K5Cl4Br [R-3m]
functional: PBEsol
calculated lowest direct bandgap: 4.552 eV

LaYAl₂O₆ [I4̄2m], ε = -3.6% along [100], all other strain components zero
functional: PBEsol
calculated lowest direct bandgap: 3.419 eV

HfTi₃O₈ [C2/m]
functional: optB88-vdW
calculated lowest direct bandgap: 1.880 eV

Pb₃S₂Te [P3̄m1]
functional: LDA
calculated lowest direct bandgap: 0.207 eV

trigonal selenium [P3₂21]
functional: PBE+D3(BJ)
calculated lowest direct bandgap: 0.508 eV
experimental value: smallest direct gap 1.95 eV (at an unstated temperature)

alpha-NaS [P-62m], -2% biaxial strain in the (0001) plane
functional: PBE+D3(BJ)
calculated lowest direct bandgap: 1.575 eV

thallium arsenic selenide (Tl₃AsSe₃) [R3m], (101̄0) plane strained biaxially by +2%
functional: HSE06@PBE
calculated lowest direct bandgap: 1.508 eV
experimental value: unstrained Tl3AsSe3 (R3m): band gap 1.3 eV

GaTaC₂ [P6₃mc], using the GaVC₂ cell parameters
functional: RPBE
calculated lowest direct bandgap: 1.123 eV

KTlBr₂ [P3̄m1]
functional: PBE
calculated lowest direct bandgap: 3.213 eV

SnGe₃O₈ [Immm], under uniaxial strain of -0.8% in the [010] direction
functional: PBE+D3(BJ)
calculated lowest direct bandgap: 1.032 eV

PbSnHfTiO₆ [F4̄3m]
functional: HSE03
remark: doubtful: the step to a band edge, which was taken from another method's bands, may not hold here
calculated lowest direct bandgap: 3.217 eV

PbZnS₂ [P6̄m2]
functional: HSE06@PBE
calculated lowest direct bandgap: 1.051 eV

MgZnCl₄ [P2/m]
functional: HSE06@PBE
calculated lowest direct bandgap: 5.853 eV

Sc₄InGaN₆ [C2/m], (001) plane strained biaxially by -4.5%
functional: r2SCAN
calculated lowest direct bandgap: 1.350 eV

Ba₃Sn₂ [P4₃2₁2], under uniaxial strain of -1% in the [001] direction
functional: LDA
calculated lowest direct bandgap: 0.573 eV

rock-salt strontium selenide, under 4 GPa
functional: GW (G0W0 from PBE)
calculated lowest direct bandgap: 4.003 eV
experimental value: SrSe (Fm-3m) at ambient pressure: smallest direct gap 4.47 eV (single crystal, optical spectra)

MgZnO₂ [I4₁/amd], under uniaxial strain of +1% in the [100] direction
functional: PBEsol
calculated lowest direct bandgap: 3.055 eV
experimental value: MgZnO2 (alloy, P63mc): band gap 4.5 eV (film)

LaBiAl2O6 [Fm-3m], on the lattice of LaLuAl2O6
functional: PBEsol
calculated lowest direct bandgap: 2.298 eV

InAl₂GaO₆ [R3]
functional: GW (G0W0 from PBEsol)
calculated lowest direct bandgap: 5.404 eV

TiGeO₄ [Cmmm], (001) plane strained biaxially by +1.6%
functional: B3LYP
calculated lowest direct bandgap: 3.102 eV

HfZrSi₂O₈ [P2]
functional: r2SCAN0
calculated lowest direct bandgap: 6.863 eV

WMoO₆ [P2₁], (001) plane strained biaxially by -2%
functional: HSE06@PBE
calculated lowest direct bandgap: 3.160 eV

PbSn₄Te₅ [I4/mmm], (100) plane strained biaxially by +3%
functional: r2SCAN
remark: doubtful: the gap is so narrow that the bands may be crossed or inverted
calculated lowest direct bandgap: 0.260 eV

Si₃C₅, two-dimensional crystal, biaxially strained in plane by -1.6%
functional: LDA
calculated lowest direct bandgap: 0.917 eV

Ga₆P₂As₃Sb [Cm]
functional: HSE06
calculated lowest direct bandgap: 1.165 eV

Ga3Al2P2Sb3 [Imm2]
functional: PBE+D3
calculated lowest direct bandgap: 0.318 eV

3R-molybdenum disulfide [R3m]
functional: GW (G0W0 from PBEsol)
calculated lowest direct bandgap: 2.299 eV

alpha-Cs3Sb2Cl9 [P321]
functional: LDA
calculated lowest direct bandgap: 2.189 eV
experimental value: Cs3Sb2Cl9 (orthorhombic beta phase, Pnma): optical gap 2.98 eV (UV-vis diffuse reflectance)

KBiTi₂O₆ [P4/mmm]
functional: MS2
calculated lowest direct bandgap: 2.485 eV
experimental value: K0.5Bi0.5TiO3 (alloy, P4mm): optical gap 3.01 eV (ceramic, direct, (αhν)^2 plot, UV-visible Tauc plot)

NbO2 [I41/a]
functional: LDA
calculated lowest direct bandgap: 0.477 eV

BaSr₃Si₄N₈ [Cm], (001) plane strained biaxially by +3%
functional: HSE06@PBE
calculated lowest direct bandgap: 3.867 eV

Pb₂STe [Pm]
functional: rev-vdW-DF2
calculated lowest direct bandgap: 0.595 eV